Simulation summary

WC predicts that rhombohedral NaTlBa2Br6 [R3, #146] has an E_form of -2.0 eV/atom.
DFT (r2SCAN) predicts that trigonal LaPtSbO6 [P312, #149] (remark: doubtful) has a hole conductivity effective mass (directional harmonic mean) of 2.212 m_e.
hybrid DFT (HSE06) predicts that rhombohedral Ba2LaNbO6 [R-3, #148] (+0.8% isotropic strain within the (0001) plane) has a calculated lowest direct band-gap energy E_dir of 4.684 eV.
DFT (PBEsol) gives Tl2CdZnF6 [Fm-3m] (remark: without LO-TO splitting) a highest Γ-point phonon frequency of 488 1/cm.
r2SCAN+rVV10 gives cubic AuPdSb [P213, #198] (remark: doubtful: it includes the strain energy of another functional's geometry) an E_form of -0.2 eV/atom.
DFT (LDA) predicts that trigonal LiMn3S4F2 [P-3m1, #164] (uniaxially strained by +2% along [11-20]) has a D(E) averaged from about 0.2 eV below to about 0.2 eV above E_F of 0.388 states/eV per atom, an electron spin polarization in an energy window around E_F of 64.71 % and a highest spin moment of any atom of 4.210 Bohr magnetons.
DFT (LDA) gives RbLi2F3 [Immm] an E_form of -3.2 eV/atom.
DFT (r2SCAN) gives monoclinic Ag2HgSnS3Se [Cm, #8] a lattice parameter along the a axis of 8.290 angstrom, a lattice parameter b of 8.166 angstrom, a unit-cell edge length c of 7.298 angstrom, a crystal density of 5.781 g cm⁻³, a nearest-neighbor distance averaged over all atoms of 2.490 angstrom and an angle between the a and c axes of the conventional cell of 124.3 °.
hybrid DFT (HSE06) predicts that TlPbI3 [R-3] has a B_0 of 13 GPa.
HSE06+D3(BJ) predicts that tetradymite-type Sb2SeTe2 (+6.75% shear, axes [1-100] and [0001]) (remark: doubtful: the gap is so narrow that the bands may be crossed or inverted) has a calculated lowest direct band-gap energy E_dir of 0.026 eV. When unstrained Sb2SeTe2 (R-3m) is measured, the band gap is 0.34 eV (296 K, optical transmission).
MACE-MPA-0 (machine-learned potential) predicts that trigonal PtNiCuAl3 [P3m1, #156] (uniaxially strained by +1.2% along [1-100]) has an average volume per atom of 13 Å³ per atom.
DFT (PBEsol) gives tetragonal Mg6ZnO7 [I4/mmm, #139] (+2.4% isotropic strain within the (110) plane) an average volume per atom of 10 Å³ per atom.